Simulation summary

Task: estimate the HSE06@PBE result for SnGeSiN4 [P21/m] (-1% biaxial strain in the (001) plane).
Answer: computed band gap 3.4 eV

Task: estimate the PET-MAD-S 1.6 (machine-learned potential) result for Ti<sub>2</sub>Hf<sub>2</sub>CN<sub>3</sub> [Pmm2].
Answer: volume 11 Å³/atom

Task: estimate the PBE result for MoW<sub>2</sub>Nb [Pmmm] (+3.38% [100]/[001] shear strain).
Answer: density of states within about 0.2 eV of the Fermi level 0.419 states/eV per atom and mean Fermi velocity 7.688 10⁵ m/s

Task: estimate the PW91 result for Ru [Fm-3m].
Answer: volume 14 Å³/atom
As measured, Ru (P63/mmc) has a volume of 13.57 Å³/atom (diffraction).

Q: What does PBEsol give for SnCaO<sub>2</sub>S [P4/mmm]?
A: The volume is 17 Å³/atom.

Q: What does LDA give for ordered Mg<sub>0.25</sub>Cd<sub>0.375</sub>Zn<sub>0.375</sub>O [P3m1] (uniaxial [0001] strain of -2.4%)?
A: The electron effective mass is 0.14 m_e.

Task: estimate the PBE+D3(BJ) result for ordered GaSe<sub>0.875</sub>S<sub>0.125</sub> [Cm].
Answer: formation energy -0.6 eV/atom

Q: What does PET-MAD-S 1.6 (machine-learned potential) give for PbTiO<sub>3</sub> (PTO) [Pm-3m] (at 5 GPa)?
A: The volume is 12 Å³/atom.
When PbTiO3 (P4mm) at ambient pressure is measured, the volume is 12.63 Å³/atom (diffraction).

Q: What does GFN1-xTB (tight binding) give for C (carbon) [R-3m] (ε<sub>biax</sub> = -2% in the (0001) plane)?
A: The volume is 8 Å³/atom.
Measurements on unstrained C (Fd-3m) find a volume of 5.67 Å³/atom (313 K, diffraction).

Task: estimate the r²SCAN result for a sheet of AgNbCl6 (on the lattice of NaNbCl6).
Answer: ionization potential 7.2 eV

Task: estimate the PBEsol result for SnGe [P63mc].
Answer: lattice constant a 4.307 Å, lattice constant c 7.082 Å, density 5.585 g/cm³ and mean distance to the nearest neighbour 2.640 Å

Q: What does SCAN give for a sheet of GaTe?
A: The ionization potential is 5.5 eV.

Task: estimate the PBE result for Hf<sub>2</sub>TiKO<sub>6</sub> [Fm-3m].
Answer: magnetic moment 0.1 μB/atom

Q: What does rev-vdW-DF2 give for ordered MoS<sub>0.25</sub>Se<sub>0.25</sub>Te<sub>1.5</sub> [P3m1]?
A: The lattice constant a is 3.457 Å, the lattice constant c is 27.44 Å, the density is 7.369 g/cm³, the mean distance to the nearest neighbour is 2.652 Å, the shortest distance from Se to its first shell of neighbours is 2.566 Å and the longest distance from Se to its first shell of neighbours is 2.566 Å.

Q: What does PBE give for Ge4Si3C [Pm]?
A: The volume is 19 Å³/atom.

Q: What does PBEsol give for theta-tantalum mononitride [P-6m2] (ε<sub>biax</sub> = +1% in the (0001) plane)?
A: The density of states within about 0.2 eV of the Fermi level is 0.037 states/eV per atom, the energy relative to the unstrained cell is 5.389 meV/atom and the mean in-plane stress, positive in tension is 7.981 GPa.

Task: estimate the GFN1-xTB (tight binding) result for PdCo<sub>3</sub>Si<sub>8</sub> [Cmmm].
Answer: volume 14 Å³/atom

Q: What does PBE give for BaSrPb2O6 [P4/mmm]?
A: The density is 7.588 g/cm³, the mean distance to the nearest neighbour is 2.329 Å, the lattice constant a is 4.317 Å, the lattice constant c is 8.633 Å and the mean distance from the Pb site to its 6 nearest neighbours is 2.159 Å.

Q: What does PBE give for ordered Ta<sub>0.5</sub>Nb<sub>0.5</sub>Ru [I4/mmm] (at 7.5 GPa)?
A: The volume is 16 Å³/atom.

Task: estimate the PBE result for HgCdPCl [Pmm2] (ε<sub>biax</sub> = +1.2% in the (010) plane).
Answer: computed smallest direct gap 1.150 eV

Task: estimate the GW (G₀W₀@PBE) result for NaCl (table salt).
Answer: computed smallest direct gap 8.117 eV
Experiment gives it an optical gap of 7.9 eV (lowest absorption peak).

Q: What does PBEsol give for GaAs [R-3m] (remark: doubtful: the gap is so narrow that the bands may be crossed or inverted)?
A: The computed band gap is 0.1 eV.
Measurements on GaAs (zincblende, F-43m) find a band gap of 1.43 eV.

Task: estimate the GFN1-xTB (tight binding) result for WNbS<sub>4</sub> [P-6m2] (ε<sub>biax</sub> = +3% in the (0001) plane) (remark: without LO-TO splitting).
Answer: highest zone-center phonon 413 cm-1

Task: estimate the optB88-vdW result for BaNa<sub>4</sub>CS [P-6m2].
Answer: density of states within about 0.2 eV of the Fermi level 0.316 states/eV per atom

Q: What does r2SCAN+rVV10 give for SnTi<sub>2</sub>Pb<sub>3</sub>O<sub>9</sub> [Cm]?
A: The hole mass (harmonic mean over directions) is 0.658 m_e.

Task: estimate the PBE result for AlInO<sub>3</sub> [R-3c].
Answer: elastic constant C13 82.78 GPa, elastic constant C33 282.7 GPa, elastic constant C44 83.06 GPa, Poisson's ratio (Hill average) 0.326, longitudinal speed of sound in a polycrystal 6.691 km/s and transverse speed of sound in a polycrystal 3.399 km/s

Task: estimate the r²SCAN result for ZrZn<sub>4</sub>Sb<sub>2</sub>As<sub>2</sub> [P4/mmm] (+3% (001) biaxial strain, out-of-plane dimension fixed).
Answer: density of states within about 0.2 eV of the Fermi level 0.264 states/eV per atom and mean in-plane stress, positive in tension 3.560 GPa

Task: estimate the PBEsol result for Cd<sub>2</sub>MgSeTe<sub>2</sub> [Cm].
Answer: lattice constant a 14.84 Å, lattice constant b 4.486 Å, lattice constant c 6.309 Å, density 5.094 g/cm³, mean distance to the nearest neighbour 2.669 Å and β of the conventional cell 115.1 °

Task: estimate the SevenNet-l3i5 (machine-learned potential) result for Ge<sub>7</sub>C [P-43m] (+3% (001) biaxial strain, out-of-plane dimension fixed).
Answer: energy relative to the unstrained cell 15.22 meV/atom and mean in-plane stress, positive in tension 3.690 GPa

Q: What does HSE06 give for CrKAs<sub>2</sub>S<sub>7</sub> [C2]?
A: The computed band gap is 2.1 eV.

Task: estimate the r2SCAN+D4 result for SbB3N4 [Pmm2].
Answer: density of states within about 0.2 eV of the Fermi level 0.203 states/eV per atom

Task: estimate the SCAN result for PtSi (platinum silicide) [Pm-3m].
Answer: computed band gap 0.0 eV
In experiments on PtSi (phase not stated), the band gap is 0 eV (metallic, no gap).